When SrBr₂ [R3̄m] is calculated with r2SCAN+D3(BJ), the mean atomic volume is 36.5 A^3/atom. Experiment gives SrBr2 (P4/n) a volume of 32.08 Å³/atom (diffraction).
We ran r²SCAN on CaBNO₅ [P3₁21] and found that its mean atomic volume is 9.8 A^3/atom.
When Al₂NiFe [P4/mmm] is calculated with r²SCAN, the mean atomic volume is 11.6 A^3/atom.
When La3Li2Sn2 [Immm] (+2.4% biaxial strain in the (001) plane) is calculated with r²SCAN, the mean atomic volume is 30.6 A^3/atom.
When Pd₇Ta [Fm3̄m] is calculated with r²SCAN, the mean atomic volume is 15.1 A^3/atom.
We ran CAM-B3LYP on ordered PbSe₀.₅S₀.₅ [P4/mmm] and found that its mean atomic volume is 28.8 A^3/atom.
We ran HSE06 on Sr3SnTe4 [Pmm2] (-1% uniaxial strain along [001]) and found that its mean atomic volume is 36.4 A^3/atom.
When Sb₃S₄ [P6₃/m] is calculated with r²SCAN, the mean atomic volume is 25.2 A^3/atom.
We ran r²SCAN on Zn₄SSe₂Te [Pmm2] (pressure: 2 GPa) and found that its mean atomic volume is 22.5 A^3/atom.
When MgY2Ag [P4mm] is calculated with r²SCAN, the mean atomic volume is 25.7 A^3/atom.
When SnPbGePAs [P1] is calculated with PBEsol (remark: doubtful: it relaxed to a cell whose proportions differ from the given one's by over 8%), the mean atomic volume is 25.9 A^3/atom.
We ran PET-OMat-S (machine-learned potential) on In3Ag2Co2Sb3 [P3m1] and found that its mean atomic volume is 22.0 A^3/atom.
We ran r²SCAN on TlIn₃Pt₄ [Fmmm] and found that its mean atomic volume is 18.1 A^3/atom.
When S [P3₂21] (biaxial ε_∥ = +1.5%, (112̄0) plane) is calculated with HSE06+D3, the mean atomic volume is 27.4 A^3/atom. In experiments on unstrained S (Fddd), the volume is 25.76 Å³/atom (298 K, diffraction).
When MnTaV₆ [Cmmm] is calculated with PBEsol, the mean atomic volume is 13.2 A^3/atom.
We ran r²SCAN on WScLaO₆ [P312] and found that its mean atomic volume is 13.9 A^3/atom.
When LaRbO₂ [R3̄m] is calculated with SevenNet-l3i5+D3(BJ) (machine-learned potential), the mean atomic volume is 19.6 A^3/atom. Experimentally, it has a volume of 19.82 Å³/atom (diffraction).
When Mn₂Gd₂O₇ [C2/m] (uniaxial strain ∥ [100]: -3.6%) is calculated with PET-OMat-S (machine-learned potential), the mean atomic volume is 15.3 A^3/atom.
We ran r2SCAN+rVV10 on Fe₂BeSi [P4/mmm] and found that its mean atomic volume is 9.5 A^3/atom.
We ran PBEsol on alpha-PbO₂ [Pbcn] (uniaxial strain ∥ [100]: -0.8%) and found that its mean atomic volume is 13.7 A^3/atom. Experiment gives unstrained PbO2 (Pbcn) a volume of 13.49 Å³/atom (diffraction).
We ran PET-MAD-S 1.6 (machine-learned potential) on cubic PbCsBr₃ and found that its mean atomic volume is 41.9 A^3/atom. As measured, it has a volume of 40.45 Å³/atom (diffraction).
When Ge₂Si [I4/mmm] (MoSi₂-type before relaxation) is calculated with GFN1-xTB (tight binding), the mean atomic volume is 21.1 A^3/atom.
We ran MS2 on ordered Sn₀.₅Ge₀.₅ [Pmma] and found that its mean atomic volume is 28.5 A^3/atom.
When Ba2GaO3Br [P4/nmm] is calculated with MACE-MPA-0 (machine-learned potential), the mean atomic volume is 20.8 A^3/atom.